First-principles data

orthorhombic YInSn in Cmcm by DFT (r2SCAN) → mean atomic volume 26 Å³ per atom
CsPbBO3 in P213 by DFT (r2SCAN) → mean atomic volume 21 Å³ per atom
hexagonal Mg$_{14}$CrAl in P-6m2 by DFT (r2SCAN) → mean atomic volume 22 Å³ per atom
monoclinic RhTi$_2$Se$_4$ in C2/m by DFT (r2SCAN) → mean atomic volume 19 Å³ per atom
Nb6Ru5Ir in Cm by DFT (r2SCAN) → mean atomic volume 16 Å³ per atom
trigonal Pd$_2$CuGa$_6$ in P-3m1 by DFT (r2SCAN) → mean atomic volume 17 Å³ per atom
orthorhombic Ce$_2$Zn$_5$Sn in Cmcm by DFT (r2SCAN) → mean atomic volume 21 Å³ per atom [experimental value: volume = 21.32 Å³/atom (200 K, diffraction)]
tetragonal Ca$_2$SnBi$_4$ in I4/mmm by r²SCAN+rVV10 → mean atomic volume 32 Å³ per atom